First-principles data

Calculations on LaMnTl (P4/nmm) with DFT (r2SCAN) yield a theoretical density of 8.12 g/cm³, a decomposition energy (negative if stable) of 63 meV atom⁻¹, an energy of cohesion of 3.38 eV/atom and a density of states at the Fermi level of 0.32 per eV per atom.

With r²SCAN+rVV10, we obtain for AuClF (P-1) a theoretical density of 7.13 g/cm³, a decomposition energy (negative if stable) of -25 meV atom⁻¹ and an energy of cohesion of 2.77 eV/atom.

Calculations on Li2CaSiO4 (I-42m) with hybrid DFT (HSE06) yield a magnetization M of 0.00 μB/atom.

With DFT (PBEsol), we obtain for rutile iridium(IV) oxide a theoretical density of 11.81 g/cm³ and a density of states at the Fermi level of 0.46 per eV per atom. Experiment gives it a density of 11.7 g/cm³.

With r²SCAN+U, we obtain for NaFe2F6 (C2) a calculated minimum vertical gap between the valence and conduction bands of 3.09 eV.

Calculations on Cs5InTe4 (I-4) with r²SCAN+rVV10 yield a ΔH_f of -1.12 eV/atom.

Calculations on TeO3 (Imma) with hybrid DFT (HSE06) yield a calculated band gap E_g of 2.12 eV. When TeO3 (VF3-type rhombohedral (phase I, beta-TeO3), R-3c) is measured, the band gap is 3.25 eV (powder).

Calculations on the NbMoB(150) surface (Cmcm) with DFT (r2SCAN) yield a work function φ of 4.52 eV.

With DFT (PBE), we obtain for GdZrN2 (R-3m) a magnetization M of 0.00 μB/atom.

With r²SCAN+rVV10, we obtain for RaPbCl6 (R-3) an average discharge voltage to a 1.5 V cutoff vs. Li metal of 3.09 V, a lithium storage capacity with a lower cutoff voltage of 1.5 V of 166 mAh/g and a volumetric change when discharged against lithium to a 1.5 V cut-off of 17 %.

With hybrid DFT (HSE06), we obtain for aurous iodide (P42/ncm) a calculated minimum vertical gap between the valence and conduction bands of 2.61 eV.

With DFT (r2SCAN), we obtain for gallium orthovanadate (I-4) a V/N of 19.5 Å³/atom.